compound & space group & system & functional & remark & result & lab value \\
\hline
ZrTiTa4Mo6 & C2/m & - & hybrid DFT (HSE06) & - & wavenumber of the lowest-lying optical phonon at the Brillouin zone centre (negative if imaginary) 101.4 1/cm & - \\
Sr2OIBr & Ima2 & (100) in-plane biaxial strain of +0.75% & MACE-MPA-0 (machine-learned potential) & - & volume 31.4 Å^3/atom & - \\
SrCa2N2 & P-3m1 & - & HLE17 & doubtful & me* 0.33 m0 & - \\
MgZnY4Sc2N2 & I4/mmm & - & optB86b-vdW & - & volume 20.5 Å^3/atom & - \\
CuGaSe2 & I-42m & - & hybrid DFT (HSE06) & - & theoretical energy band gap 2.27 eV & CuGaSe2 (chalcopyrite, I-42d): band gap 1.68 eV \\
PtSe2 & Fd-3m & - & hybrid DFT (HSE06) & - & theoretical lowest direct bandgap 1.610 eV & - \\
SiGe3S4Se4 & Imm2 & - & SCAN & doubtful: it includes the strain energy of another functional's geometry & formation energy per atom -0.39 eV/atom & - \\
PtNi5 & P-6m2 & +1.5% biaxial strain in the (0001) plane & MS-B86bl & - & volume 11.9 Å^3/atom & - \\
InSiP & R3m & - & PET-MAD-S 1.6 (machine-learned potential) & - & formation energy per atom -0.19 eV/atom & - \\
zinc-blende AlP & F-43m & (111) in-plane biaxial strain of -3% & DFT (r2SCAN) & - & theoretical lowest direct bandgap 3.759 eV & unstrained AlP (F-43m): smallest direct gap 3.62 eV (experimental value from Madelung's handbook) \\
SrMgBeN2 & I4mm & - & LAK & - & me* 0.23 m0 & - \\
stannite Cu2ZnSiTe4 & I-42m & [110] axis strained uniaxially by +0.75% & DFT (r2SCAN) & - & lattice parameter a 6.000 Å; unit cell dimension c 11.85 Å; mass per unit volume 5.689 g/cm³; average distance from each atom to its closest neighbor 2.572 Å; shortest center-to-vertex distance in the Zn coordination polyhedron 2.673 Å; maximum first-shell Zn–neighbour separation r_max 2.682 Å & unstrained Cu2ZnSiTe4 (stannite, I-42m): a = 5.972, c = 11.797 Å (300 K), density 5.77 g/cm³ (300 K, X-ray) \\